First-principles data

Task: estimate the DFT (PBEsol) result for tetragonal Hf$_3$Te (hafnium telluride) [No. 82].
Answer: bulk modulus B$_0$ 124 GPa

Task: estimate the DFT (PBEsol) result for hexagonal Lu-V compound LuV$_2$ [No. 191].
Answer: bulk modulus B$_0$ 114 GPa

Task: estimate the PET-MAD-S 1.6 (machine-learned potential) result for AgAlClBr3 [P1].
Answer: bulk modulus B$_0$ 8 GPa

Q: What does DFT (PBEsol) give for tetragonal Ba$_2$Al$_2$O$_5$ (barium aluminum oxide) [No. 123]?
A: The bulk modulus B$_0$ is 138 GPa.

Q: What does SevenNet-l3i5 (machine-learned potential) give for cubic N1 O3 Y4 [No. 221]?
A: The bulk modulus B$_0$ is 184 GPa.

Task: estimate the r2SCAN+rVV10 result for trigonal Mo2 Pt2 Se5 Te3 [No. 156].
Answer: bulk modulus B$_0$ 39 GPa

Q: What does MACE-MPA-0 (machine-learned potential) give for tetragonal Co-W-Al compound Co$_2$WAl$_3$ [No. 115]?
A: The bulk modulus B$_0$ is 143 GPa.

Task: estimate the PET-OMAD-S (machine-learned potential) result for GaAl4P4Bi [R3m].
Answer: bulk modulus B$_0$ 71 GPa

Task: estimate the MACE-MPA-0 (machine-learned potential) result for tetragonal CdPb$_4$S$_5$ (cadmium lead sulfide) [No. 139].
Answer: bulk modulus B$_0$ 40 GPa

Task: estimate the MACE-MPA-0 (machine-learned potential) result for monoclinic VNiSi$_3$ (vanadium nickel silicide) [No. 10].
Answer: bulk modulus B$_0$ 112 GPa

Task: estimate the DFT (PBEsol) result for Sr2ZnSb2 [Cmc21].
Answer: bulk modulus B$_0$ 37 GPa

Q: What does PET-OMat-S (machine-learned potential) give for monoclinic NiMo$_2$Si$_2$ (nickel molybdenum silicide) [No. 12]?
A: The bulk modulus B$_0$ is 214 GPa.

Task: estimate the DFT (PBEsol) result for hexagonal Ti$_4$InN$_3$ (titanium indium nitride) [No. 194].
Answer: bulk modulus B$_0$ 203 GPa

Q: What does MACE-MPA-0 (machine-learned potential) give for CoFe [Pnma] (on the lattice of CoRh)?
A: The bulk modulus B$_0$ is 128 GPa.
Experimentally, unstrained CoFe (Pm-3m) has a bulk modulus of 188 GPa (300 K).

Q: What does r2SCAN meta-GGA give for cubic Pd-Ga compound Pd$_3$Ga [No. 221]?
A: The bulk modulus B$_0$ is 178 GPa.

Task: estimate the DFT (PBEsol) result for Ca2CdTe3 [Immm].
Answer: bulk modulus B$_0$ 44 GPa